According to PBE+D3(BJ), MoWTe$_2$Se$_2$ (space group Pm) has an energy of formation of -0.39 eV per atom.
According to PET-OMat-S (machine-learned potential), W$_3$CrTa$_4$N$_8$ (space group P3m1) has an energy of formation of -0.72 eV per atom.
At the PBE+D3(BJ) level, 2H-TaS2 (space group P63/mmc) shows an energy of formation of -1.18 eV per atom. In the lab, it shows a formation enthalpy of -354 kJ/mol (powder, Kubaschewski's thermochemical tables).
According to DFT (PBEsol), MoGeSi (space group Fdd2) has an energy of formation of -0.31 eV per atom.